DFT results

formula & symmetry & case & method & computed bandgap energy [eV] & lab value \\
\hline
SrSc3As3 & Cmcm & - & DFT (r2SCAN) & 0.00 & - \\
Ti3P-type Nb₃Si & P4₂/n & - & DFT (r2SCAN) & 0.00 & band gap = 0 eV (Ti3P type, a metal, no gap) \\
MnGeO₄ & I4₁md & - & hybrid DFT (HSE06) & 2.46 & - \\
Zr₇CN₈ & P1̄ & - & DFT (r2SCAN) & 0.47 & - \\
KSrSb & P4/nmm & - & r2SCAN+rVV10 & 1.71 & - \\
SrP₂Se₆ & Cmmm & - & DFT (r2SCAN) & 0.00 & - \\
Na₂Sn₂Se₃ & Cc & start: r²SCAN & GW (G₀W₀@r2SCAN) & 2.36 & - \\
Hf₂ON₂ & R3̄m & - & hybrid DFT (HSE06) & 2.88 & - \\
La₂MnIrN₄ & P4/mmm & - & DFT (r2SCAN) & 0.00 & - \\
ThCN & C2/m & - & hybrid DFT (HSE06) & 2.39 & - \\
Ag₂HgGeTe₄ & I4̄2m & - & r2SCAN+D4 & 0.00 & - \\
Na₄TcSe₅ & P1̄ & non-spin-polarized & DFT (r2SCAN) & 0.00 & - \\
K₂Ba₂Fe₃Ru₅As₄P₄ & Cmm2 & non-spin-polarized & DFT (r2SCAN) & 0.00 & - \\
La₂MoO₆ & P2₁/c & - & hybrid DFT (HSE06) & 3.36 & La2MoO6 (I-42m): band gap = 3.65 eV (powder, absorption edge from reflection spectrum) \\
CoThCl₆ & Pnna & - & r2SCAN+U+rVV10 & 3.46 & - \\
NiN₂O₂F₄ & P1̄ & - & hybrid DFT (HSE06) & 2.26 & - \\